tetragonal TbB$_4$ (#127) | r2SCAN+D3 | shear modulus (isotropic average): 158 GPa | orientation-averaged Young's modulus: 371 GPa | effective isotropic Poisson ratio: 0.175 | single-crystal elastic constant C11: 476 GPa | single-crystal elastic constant C12: 76.5 GPa | single-crystal elastic constant C13: 35.0 GPa
wurtz-kesterite Li$_2$ZnSnSe$_4$, structure from r2SCAN relaxation | HSE | calculated minimum direct band gap: 2.58 eV; vs observed: band gap 1.87 eV (monoclinic)
fluorite-type AuGa$_2$ | B3LYP | single-crystal elastic constant C33: 66.6 GPa | single-crystal elastic constant C44: 20.4 GPa | single-crystal elastic constant C66: 20.4 GPa
alpha-MoO$_3$ (#62), lattice parameters and atomic positions from r2SCAN+rVV10 | DD-RSH-CAM with spin-orbit coupling | calculated electronic band gap: 4.2 eV; vs observed: band gap 3.2 eV (orthorhombic alpha-MoO3)